Calculated properties

- C12H22Se2Si2 (P-1, triclinic): r2SCAN+rVV10 volume 10.6 Å³/atom; vs measured: volume 11.21 Å³/atom (200 K, diffraction)
- CsBeSbTe3 (P21/m, monoclinic): r2SCAN+rVV10 nearest neighbours (Be–Te) 2.46 Å, nearest neighbours (Sb–Te) 2.88 Å, nearest neighbours (Cs–Te) 3.81 Å
- CaYZn2Al2 (P-3m1, trigonal): r2SCAN nearest neighbours (Zn–Al) 2.60 Å, nearest neighbours (Y–Zn) 3.05 Å, nearest neighbours (Ca–Al) 3.31 Å
- DyFe6Sn6 (Cmcm): r2SCAN nearest neighbours (Fe–Fe) 2.70 Å, nearest neighbours (Fe–Sn) 2.70 Å, nearest neighbours (Dy–Sn) 3.01 Å
- Ta2Co2Rh (P4/mbm, tetragonal): r2SCAN resistivity times mean free path along worst axis 17.0 ×10⁻¹⁶ Ω m²
- SrIrCl6 (C2/c, monoclinic): HSE06 calculated least direct gap 0.87 eV
- Ce2IrIn8 (P4/mmm, tetragonal): r2SCAN energy of formation -0.54 eV/atom
- SrPdZn2Al (Imm2): r2SCAN resistivity times mean free path along worst axis 25.3 ×10⁻¹⁶ Ω m²
- TmMo6Se8 (R-3, rhombohedral): r2SCAN permittivity at 633 nm (ε1) 23, permittivity at 633 nm (ε2) 10
- Ca4FeNi2C5 (C2/m, monoclinic): r2SCAN net moment 0.00 μB/atom
- CeMgNi2As2 (P-3m1): r2SCAN net moment 0.00 μB/atom
- Mg14CrBi (Amm2, orthorhombic): r2SCAN sizes of spin moments (with spin-orbit coupling, Cr) 4.14 μB
- NaTiVF6 (C2/c, monoclinic): r2SCAN+U electron density of states mass 41 m_e, effective density of conduction states at 300 K 6.6e+21 per cm³, distance to the next conduction band of its spin 0.00 eV, distance to the conduction bottom of the other spin 0.63 eV, hole density of states mass 34 m_e, effective density of valence states at 300 K 4.9e+21 per cm³
- Tl3Mn2USe6 (C2/m): HSE06 calculated band gap 1.16 eV
- C9H11Cl3N6Pt (P21/m, monoclinic): r2SCAN+rVV10 electrons per atom (filled shells, Pt 5d) 7.9, band centre from the valence band top (filled shells, Pt 5d) -3.89 eV, electrons per atom (filled shells, C 2p) 2.8, band centre from the valence band top (filled shells, C 2p) -4.36 eV, electrons per atom (filled shells, N 2p) 3.3, band centre from the valence band top (filled shells, N 2p) -5.15 eV
- Li3Np2ZrS6 (C2/m, monoclinic): r2SCAN energy of formation -1.83 eV/atom